Calculated properties

Formula  Space group  Case  experiment  Method  Result
CuY  No. 63  -  CuY (Pm-3m): formation enthalpy -39 kJ/mol, or -0.2 eV/atom  DFT (r2SCAN)  formation energy -0.23 eV/atom
HfLi₂P₂  No. 164  -  -  DFT (r2SCAN)  highest vibration at Γ, without the longitudinal shift 430 cm⁻¹; lowest optical vibration 149 cm⁻¹; root-mean-square frequency of the vibrations 293 cm⁻¹
AuAlO2  I-4m2  -  -  hybrid DFT (HSE06)  theoretical least direct gap 3.31 eV
Pd₂Li₂K  No. 129  -  -  DFT (r2SCAN)  net magnetic moment 0.00 μB/atom
Li2MgSnTe4  I-42m  -  -  r²SCAN+rVV10  density 4.30 g/cm³; cohesive energy 3.06 eV/atom
LiZr3Fe8  P-4m2  -  -  r²SCAN, from the Fermi surface  mean plasma frequency 2.82 eV
Ge₂Se₃  No. 36  -  -  r²SCAN+rVV10  density 4.37 g/cm³; energy above competing phases 156 meV/atom; cohesive energy 3.37 eV/atom
Pm₂TlI₂  No. 166  wavelength: 530, thickness: 10  -  DFT (r2SCAN)  least plasma energy over polarisations 0.13 eV; ratio of the second-greatest to the greatest of the three principal plasma energies 1; reflectance at 530 nm 26 %; plasmonic quality −ε1/ε2 at 530 nm 0.00; lightness L* 58; redness a* -2
Hg₄YCs  No. 191  -  -  phonons alone in PBEsol, at 300 K  mean free path of electrons at 300 K 4.0 nm
NaCl-type ThAs  -  -  -  DFT (r2SCAN)  density 9.38 g/cm³; energy above competing phases -232 meV/atom; cohesive energy 6.01 eV/atom; states at Fermi level 0.65 per eV per atom
Al₄Zn₄YP₈  No. 164  -  -  PBEsol, at 300 K with vibrations  volume at 300 K with vibrations by PBEsol 19.73 Å³ per atom
In₂ScNaCl₆  No. 225  -  -  r²SCAN+rVV10  hole mass in the heaviest direction 1.00 mₑ; holes' distance to the next band at their edge 0.47 eV; electrons' least distance to the next band, among the states near their edge 0.00 eV; holes' least distance to the next band, among the states near their edge 0.22 eV; distance from the electrons' edge to the other spin's 0.00 eV; distance from the holes' edge to the other spin's 0.00 eV